At the vdW-DF3-opt1 level, ZrMoNbN3 (P3m1) shows an E_form of -1.20 eV atom⁻¹.

According to GGA-PBEsol, trigonal ordered AlP0.75As0.25 (No. 156) has a low-frequency dielectric constant of 10.9.

According to r²SCAN, trigonal ZnZr (No. 164) has an in-plane ρλ product of 10.62 10⁻¹⁶ Ω m² and a ρλ figure of merit for c-axis transport of 23.04 10⁻¹⁶ Ω m².

At the rev-vdW-DF2 level, orthorhombic Na2PbGeTe2Se2 (No. 42) (remark: doubtful: it includes the strain energy of another functional's geometry) shows a mixing energy relative to Na2PbGeSe4 and Na2PbGeTe4 in the Cm structure of 0.300 meV per atom.

At the LDA level, cubic HfZnCuAl (No. 216) shows an E_form of -0.24 eV atom⁻¹.

According to r2SCAN-L, monoclinic ordered Mg0.25Cd0.25Hg0.25Zn0.25Te (No. 6) has a hole effective mass mh* harmonically averaged over directions of 0.230 m_e.

At the WC level, trigonal Mn5Hg3S8 (No. 156) (remark: not the ground state) shows a magnetic moment of 1.56 μB per atom.

At the LDA level, rhombohedral graphite (C) (R-3m) (+2% uniaxial strain along [11-20]) shows a mean atomic volume of 8.7 A^3/atom. In the lab, unstrained C (R-3m) shows a volume of 8.74 Å³/atom (diffraction).

According to mBEEF, orthorhombic ordered Zr0.5Ti1.5N (No. 38) has a mean atomic volume of 13.1 A^3/atom.

At the r²SCAN level, orthorhombic Sr2CuGe (No. 38) shows a mean atomic volume of 28.7 A^3/atom.

At the HSE level, trigonal Ba2SrCd2 (No. 164) (on the lattice of Ba2SrIn2) shows a calculated band gap Eg of 0.00 eV.

At the HSE06+D3(BJ) level, rhombohedral ordered In0.75Ga0.25Se0.5S0.5 (No. 160) (remark: without LO-TO splitting) shows a highest optical phonon frequency at Γ of 302 cm-1.

According to rVV10, orthorhombic NbMoS4 (No. 38) has a mean atomic volume of 19.3 A^3/atom.

At the GGA-PBEsol level, tetragonal BaMg4Ge3 (No. 123) shows a mean atomic volume of 23.0 A^3/atom.

According to r2SCAN+rVV10, kotulskite (palladium monotelluride) (+2.4% uniaxial strain along [1-100]) has a mean atomic volume of 21.6 A^3/atom. As measured, unstrained PdTe (P63/mmc) has a volume of 21.17 Å³/atom (diffraction).

At the r²SCAN level, rhombohedral TiW2Nb3C3 (No. 146) shows a ρ of 10.15 g/cc, a mean NN distance of 2.138 Å, a lattice constant a of 5.336 Å, a c of 14.54 Å and a ⟨d⟩ from the W site to its 3 NNs of 2.117 Å.